Simulation summary

* AgAlGeSeS3 (P1, No. 1): HSE06 hybrid DFT theoretical band gap 2.95 eV
* chalcopyrite cadmium germanium phosphide (I-42d, No. 122), under uniaxial strain of -1.5% in the [001] direction: DD-RSH-CAM theoretical band gap 1.65 eV [observed: unstrained CdGeP2 (I-42d): band gap 1.7 eV (single crystal, absorption edge and electroreflectance)]
* NaAcTe2 (R-3m, No. 166): DFT (PBEsol) theoretical band gap 1.53 eV
* AsSbSeTe2 (C2/m, No. 12): HSE06+D3(BJ) theoretical band gap 0.31 eV
* Zr2AuGa (Cmmm): HSE06 hybrid DFT theoretical band gap 0.00 eV
* YGa3N4 (Pmm2, No. 25), constrained to the InGa3N4 lattice: HSE06 hybrid DFT theoretical band gap 2.84 eV
* ScInSb2Se2Te4 (Pm, No. 6): DFT-LDA theoretical band gap 0.00 eV
* Cs2AuCl (Cmcm, No. 63), (001) in-plane biaxial strain of +2.4%: HSE06 hybrid DFT theoretical band gap 0.90 eV
* SrCaZnAs2 (Cmc2_1, No. 36): HISS theoretical band gap 1.67 eV
* Ag2CdPbTe4 (I-42m): HSE06 hybrid DFT theoretical band gap 0.00 eV
* W3VC2N2 (R-3m, No. 166), constrained to the Ti3VC2N2 lattice: HSE06 hybrid DFT theoretical band gap 0.00 eV
* FrK2I2Br (Cm): HSE06 hybrid DFT theoretical band gap 4.61 eV